DFT results

Within DFT-PBEsol, double perovskite Cs2AgInBr6 (Fm-3m) is found to have a ΔH$_f$ of -1.29 eV atom⁻¹.

Ir6GeSi2 (P-6) was studied in DFT-PBE, where its ΔH$_f$ equals -0.21 eV atom⁻¹.

Ca$_3$BiCl$_3$ (calcium bismuth chloride) (Pm$\bar{3}$m, #221) was studied in AM05, where its average volume per atom equals 30.3 Å^3/atom.

SiO$_2$ (Pna2$_1$, #33) (+1.2% strain applied along the [001] axis) was studied in DFT-PBEsol, where its average transverse strain equals -0.079 %.

ilmenite NiTiO$_3$ (R$\bar{3}$, #148) (-1.2% isotropic strain within the (0001) plane) was studied in DFT-PBE, where its average volume per atom equals 10.1 Å^3/atom. Experiment gives unstrained NiTiO3 (R-3) a volume of 10.08 Å³/atom (diffraction).

Ge5Si7 (P3m1) (-1.5% biaxial strain in the (10-10) plane, other dimensions held) was studied in GFN1-xTB (tight binding), where its E$_{strained}$ − E$_{unstrained}$ equals 6.376 meV/atom and its mean in-plane stress (negative in compression) equals -3.066 GPa.

Within PET-OMat-S (machine-learned potential), ordered CoCd$_{0.5}$Zn$_{0.5}$O$_2$ (Cm, #8) (remark: not the ground state) is found to have a bulk modulus K of 116 GPa.

Fe$_2$Co$_4$InSi (iron cobalt indium silicide) (R$\bar{3}$m, #166) was studied in DFT-r2SCAN (remark: doubtful), where its density of states N(E) averaged over approximately E$_F$ ± 0.2 eV equals 0.187 states/eV per atom and its degree of spin polarisation around E$_F$ equals 69.71 %.

Within DFT-PBE, spinel ZnCr$_2$S$_4$ (Fd$\bar{3}$m, #227) (opposite spins on successive (001) layers) is found to have a largest on-site spin moment of 2.768 μB and a ΔE vs. ferromagnetic start of 12.13 meV per Cr atom.

Within DFT-PBEsol, MgZnAsCl (P3m1, #156) (remark: doubtful: the cell's symmetry or starting geometry may have kept it from a lower structure) is found to have an average volume per atom of 25.5 Å^3/atom.

Within DFT-PBE, HfTi$_2$NbN$_4$ (hafnium titanium niobium nitride) (P2/m, #10) (sheared by +2.25% between the [100] and [010] axes) is found to have an average nearest-neighbor distance ⟨d$_{NN}$⟩ of 2.154 Å, a distance from hafnium to the closest atom in its first coordination shell of 2.205 Å and a largest Hf–ligand distance in the first coordination shell of 2.225 Å.

TlNaI$_2$ (thallium sodium iodide) (P4/mmm, #123) (with the lattice vectors of TlInI$_2$) was studied in RPBE, where its computed E$_{gap}$ equals 2.36 eV.

SbO$_2$ (I4$_1$/amd, #141) was studied in DFT-PBEsol (remark: doubtful), where its ΔE (vs. C2/c phase) equals 230.9 meV/atom.

Within DFT-PBEsol, intermetallic Ag$_3$Cu$_3$Sn$_2$ (Pm, #6) (ε$_{biax}$ = +1.5% in the (001) plane, all other strains zero) is found to have a density of states N(E) averaged over approximately E$_F$ ± 0.2 eV of 0.249 states/eV per atom, an E$_{strained}$ − E$_{unstrained}$ of 5.295 meV/atom and a mean in-plane stress (negative in compression) of 3.330 GPa.

ordered W$_{0.5}$Mo$_{0.5}$S$_2$ (P$\bar{6}$m2, #187) was studied in DFT (LDA), where its average electron effective mass equals 0.53 mₑ.

Sc2TaNbO8 (C2) was studied in SevenNet-l3i5 (machine-learned potential), where its bulk modulus K equals 141 GPa.

Within DFT-PBEsol, Sn2GeSiO6 (R3) is found to have a hole effective mass m$_h$* harmonically averaged over directions of 0.489 mₑ.

Ga3P2As (Imm2) was studied in DFT-PBEsol, where its lattice parameter a equals 3.897 Å, its length of lattice vector b equals 11.69 Å, its unit-cell edge length c equals 5.509 Å, its mass density equals 4.580 g/cc and its average nearest-neighbor distance ⟨d$_{NN}$⟩ equals 2.368 Å.

WMo3O12 (Pm) (+1.2% uniaxial strain along [100]) was studied in DFT-PBEsol, where its average electron effective mass equals 0.99 mₑ.

CdZn5S6 (P3m1) (at 1.5 GPa) was studied in Stillinger-Weber (force field), where its average volume per atom equals 20.2 Å^3/atom.

MoSTe (R3m, #160) was studied in PBE+D3(BJ), where its average volume per atom equals 20.1 Å^3/atom.

A sheet of BiSb$_3$Se$_2$Te$_4$ (+1% uniaxial strain along the shortest lattice vector) was studied in DFT-PBEsol, where its E$_{vac}$ − E$_{VBM}$ equals 5.12 eV.

CaHf2W2S6 (P4/mmm) (at 10 GPa) was studied in PW91, where its density of states N(E) averaged over approximately E$_F$ ± 0.4 eV equals 0.369 states/eV per atom.

Within rSCAN, ordered In$_{0.75}$Al$_{0.125}$Ga$_{0.125}$Se (Amm2, #38) is found to have a hole effective mass m$_h$* harmonically averaged over directions of 0.437 mₑ.

Within PBE+U, V$_2$In$_3$MnO$_9$ (vanadium indium manganese oxide) (Ama2, #40) is found to have an average volume per atom of 12.6 Å^3/atom.

A sheet of LaOBiS2 (+1% biaxial strain in its plane) was studied in DFT-PBE, where its E$_{strained}$ − E$_{unstrained}$ equals 1.970 meV/atom and its mean in-plane stress (σ$_{xx}$ + σ$_{yy}$)/2 (negative in compression) equals 2.103 N/m.

MgHgZnTe$_3$ (magnesium mercury zinc telluride) (P3m1, #156) (-4.5% isotropic strain within the (0001) plane) was studied in DFT-PBE, where its strain along the (0001) plane normal equals 3.277 %.

ordered In$_{0.25}$Al$_{0.75}$N (Cm, #8) (with the lattice vectors of GaAl$_3$N$_4$) was studied in SCAN, where its average electron effective mass equals 0.29 mₑ.

Within DFT-r2SCAN, TiNi$_2$Sb (titanium nickel antimonide) (P6$_3$/mmc, #194) is found to have a computed E$_{gap}$ of 0.00 eV.

Within SevenNet-l3i5 (machine-learned potential), Y2GaVO7 (Cm) (-2.25% uniaxial strain along [010], other dimensions held) is found to have an E$_{strained}$ − E$_{unstrained}$ of 3.482 meV/atom and a uniaxial stress (tension positive) of -3.295 GPa.

TiHfCN (I$\bar{4}$m2, #119) was studied in DFT-r2SCAN, where its computed E$_{gap}$ equals 0.00 eV.

Li$_2$Mg$_2$CS (P4mm, #99) was studied in DFT-PBEsol, where its average volume per atom equals 15.7 Å^3/atom.